{"formula": "Co2AlSi", "sg": "Fm-3m", "xc": "DFT (PBEsol)", "average DOS within approximately ±0.2 eV of the Fermi level [states/eV per atom]": 0.369, "average electron speed at the Fermi level [10⁵ m/s]": 4.841, "spin polarisation near the Fermi level [%]": 35.18, "G_Hill [GPa]": 112.5, "isotropic Young's modulus in the Voigt–Reuss–Hill (VRH) scheme [GPa]": 288.5, "elastic stiffness c11 [GPa]": 333.0}
{"formula": "AlInGa4P4Sb2", "sg": "P1", "xc": "vdW-DF-C09", "ΔH_mix relative to InGa2P2Sb (Cm) and AlGa2P2Sb (Cm) [meV/atom]": 1.925}
{"formula": "spinel titanium disulphide", "case": "under biaxial strain of -1.5% in the (110) plane", "xc": "GFN1-xTB (tight binding)", "V/N [Å^3/atom]": 18.4, "expt.": "unstrained TiS2 (C2/m): volume = 39.12 Å³/atom (diffraction)"}
{"formula": "Ga4BAs5", "sg": "I-4m2", "case": "+1% uniaxial strain parallel to [100]", "xc": "GFN1-xTB (tight binding)", "E(ε) − E(0) [meV/atom]": 0.646, "uniaxial stress (tension positive) [GPa]": 0.949}